Simulation summary

## CsAlO$_2$ [Fd-3m, no. 227]
PBEsol results
G$_{Hill}$: 47.17 GPa
E$_{VRH}$: 122.0 GPa
C11: 128.2 GPa
C12: 83.52 GPa
C44: 77.43 GPa

## Fe$_3$PtPdNi [Pmm2, no. 25]
PET-OMat-S (machine-learned potential) results
G$_{Hill}$: 77.88 GPa
E$_{VRH}$: 184.2 GPa
Hill-averaged Poisson ratio: 0.183
v$_L$ (polycrystal): 4.232 km s⁻¹
transverse elastic wave velocity in the polycrystal: 2.637 km s⁻¹
Debye temperature from elastic constants: 367.6 K

## ZrMnGa2 [Cmmm]
PET-OMat-S (machine-learned potential) results
G$_{Hill}$: 43.36 GPa
E$_{VRH}$: 113.8 GPa
Hill-averaged Poisson ratio: 0.312
v$_L$ (polycrystal): 4.751 km s⁻¹
transverse elastic wave velocity in the polycrystal: 2.482 km s⁻¹
Debye temperature from elastic constants: 322.5 K

## Cs$_2$AgInF$_6$ [Fm-3m, no. 225], keeping the Cs$_2$NaInF$_6$ lattice
PBEsol results
G$_{Hill}$: 16.48 GPa
E$_{VRH}$: 45.38 GPa
C11: 93.52 GPa
C12: 45.38 GPa
C44: 12.73 GPa

## tetragonal GeO$_2$
LDA results
G$_{Hill}$: 136.8 GPa
E$_{VRH}$: 349.1 GPa
C11: 323.2 GPa
C12: 211.8 GPa
C13: 187.8 GPa
C33: 574.4 GPa
experimental value: shear modulus = 150.8 GPa (rutile structure, 298 K, isotropic average), Young's modulus = 378 GPa (tetragonal, isotropic average), C11 = 337.2 GPa (rutile structure, 298 K), C12 = 188.2 GPa (single crystal, ultrasonics), C13 = 187.4 GPa (rutile structure, 298 K), C33 = 599.4 GPa (rutile structure, 298 K)

## In2PAs [P3m1]
PET-OMAD-S (machine-learned potential) results
G$_{Hill}$: 26.98 GPa
E$_{VRH}$: 70.22 GPa
C11: 96.31 GPa
C12: 44.51 GPa
C13: 34.01 GPa
C33: 112.1 GPa

## TiMo$_3$ [Fm-3m, no. 225]
PET-OMat-S (machine-learned potential) results
G$_{Hill}$: 57.24 GPa
E$_{VRH}$: 157.7 GPa
C11: 286.6 GPa
C12: 172.2 GPa
C13: 184.1 GPa
C33: 274.9 GPa

## Hf$_3$CN$_2$ [P2$_1$/m, no. 11]
PET-OMAD-S (machine-learned potential) results
G$_{Hill}$: 166.5 GPa
E$_{VRH}$: 409.2 GPa
Hill-averaged Poisson ratio: 0.229
v$_L$ (polycrystal): 5.888 km s⁻¹
transverse elastic wave velocity in the polycrystal: 3.491 km s⁻¹
Debye temperature from elastic constants: 507.7 K

## galena (PbS)
r2SCAN+rVV10 results
G$_{Hill}$: 34.07 GPa
E$_{VRH}$: 86.64 GPa
C11: 155.6 GPa
C12: 17.07 GPa
C44: 20.28 GPa
experimental value: shear modulus = 34.3 GPa (isotropic-solid value), Young's modulus = 70.2 GPa (300 K, ultrasonic pulse-echo), C11 = 126.1 GPa (rock salt, 300 K), C12 = 29.8 GPa (300 K), C44 = 25 GPa (single crystal)

## TiNb7N8 [P2/m]
PET-OMat-S (machine-learned potential) results
G$_{Hill}$: 98.51 GPa
E$_{VRH}$: 264.3 GPa

## LiPb$_2$O$_6$I [Fm-3m, no. 225]
MACE-MPA-0 (machine-learned potential) results
G$_{Hill}$: 22.38 GPa
E$_{VRH}$: 61.75 GPa
C11: 113.2 GPa
C12: 71.48 GPa
C44: 23.45 GPa
Hill-averaged Poisson ratio: 0.380

## WMo2N3 [C2/m]
SevenNet-0 (machine-learned potential) results
G$_{Hill}$: 134.9 GPa
E$_{VRH}$: 360.2 GPa

## wurtzite InN [P63mc]
PBEsol+D3(BJ) results
remark: doubtful
G$_{Hill}$: 45.81 GPa
E$_{VRH}$: 123.0 GPa
C11: 197.9 GPa
C12: 106.7 GPa
C13: 91.40 GPa
C33: 199.4 GPa
experimental value: C12 = 104 GPa (298 K); InN (P63mc): C11 = 225 GPa (film, grazing-incidence inelastic x-ray scattering), C13 = 108 GPa (film, grazing-incidence inelastic x-ray scattering), C33 = 265 GPa (film, grazing-incidence inelastic x-ray scattering)

## ordered Sb$_2$S$_{1.5}$Te$_{1.5}$ [C2/m, no. 12]
PET-OMat-S+D3(BJ) (machine-learned potential) results
G$_{Hill}$: 18.03 GPa
E$_{VRH}$: 45.51 GPa
Hill-averaged Poisson ratio: 0.262
v$_L$ (polycrystal): 3.142 km s⁻¹
transverse elastic wave velocity in the polycrystal: 1.784 km s⁻¹
Debye temperature from elastic constants: 193.8 K

## perovskite YGaO$_3$ [Pnma, no. 62]
MACE-MPA-0 (machine-learned potential) results
G$_{Hill}$: 81.73 GPa
E$_{VRH}$: 212.7 GPa
Hill-averaged Poisson ratio: 0.301
v$_L$ (polycrystal): 6.902 km s⁻¹
transverse elastic wave velocity in the polycrystal: 3.682 km s⁻¹
Debye temperature from elastic constants: 544.4 K

## ordered W$_{0.75}$Mo$_{0.25}$Te$_2$ [P-6m2, no. 187]
rVV10 results
G$_{Hill}$: 28.32 GPa
E$_{VRH}$: 69.02 GPa
C11: 119.5 GPa
C12: 27.70 GPa
C13: 14.38 GPa

## Zr$_3$GeO$_8$ [C2/m, no. 12]
MACE-MPA-0 (machine-learned potential) results
G$_{Hill}$: 85.25 GPa
E$_{VRH}$: 221.3 GPa
Hill-averaged Poisson ratio: 0.298
v$_L$ (polycrystal): 7.473 km s⁻¹
transverse elastic wave velocity in the polycrystal: 4.010 km s⁻¹
Debye temperature from elastic constants: 576.3 K

## MnFePtNi$_9$ [P4mm, no. 99]
SevenNet-0 (machine-learned potential) results
G$_{Hill}$: 59.66 GPa
E$_{VRH}$: 162.8 GPa
C11: 246.0 GPa
C12: 174.0 GPa
C13: 178.1 GPa
C33: 241.6 GPa

## ordered Ta$_{0.375}$Nb$_{0.625}$ [Pmmm, no. 47]
MACE-MPA-0 (machine-learned potential) results
G$_{Hill}$: 21.31 GPa
E$_{VRH}$: 61.46 GPa
Hill-averaged Poisson ratio: 0.442
v$_L$ (polycrystal): 4.233 km s⁻¹
transverse elastic wave velocity in the polycrystal: 1.366 km s⁻¹
Debye temperature from elastic constants: 175.7 K

## ScLaInAlO$_6$ [R3, no. 146]
SevenNet-l3i5 (machine-learned potential) results
G$_{Hill}$: 71.38 GPa
E$_{VRH}$: 184.7 GPa
C11: 283.7 GPa
C12: 131.9 GPa
C13: 84.43 GPa
C33: 207.0 GPa

## PbSi$_5$N$_8$ [Pm, no. 6]
GFN1-xTB (tight binding) results
G$_{Hill}$: 62.59 GPa
E$_{VRH}$: 164.1 GPa
Hill-averaged Poisson ratio: 0.311
v$_L$ (polycrystal): 7.189 km s⁻¹
transverse elastic wave velocity in the polycrystal: 3.764 km s⁻¹

## Cd$_3$Mg$_3$S$_4$Se$_2$ [P3m1, no. 156]
PET-OMAD-S (machine-learned potential) results
G$_{Hill}$: 15.78 GPa
E$_{VRH}$: 43.16 GPa
C11: 76.88 GPa
C12: 47.48 GPa
C13: 38.60 GPa
C33: 85.58 GPa

## WTiO$_4$ [Cmmm, no. 65]
MACE-MPA-0 (machine-learned potential) results
remark: doubtful: it relaxed to a cell whose proportions differ from the given one's by over 8%
G$_{Hill}$: 70.24 GPa
E$_{VRH}$: 187.6 GPa
Hill-averaged Poisson ratio: 0.335
v$_L$ (polycrystal): 6.328 km s⁻¹
transverse elastic wave velocity in the polycrystal: 3.150 km s⁻¹
Debye temperature from elastic constants: 465.4 K

## zinc-blende GaP [F-43m]
PBEsol results
G$_{Hill}$: 53.54 GPa
E$_{VRH}$: 132.9 GPa
C11: 135.4 GPa
C12: 60.41 GPa
C44: 67.95 GPa
experimental value: shear modulus = 56.5 GPa, Young's modulus = 140 GPa, C11 = 141.2 GPa (single crystal, 300 K), C12 = 62 GPa, C44 = 70 GPa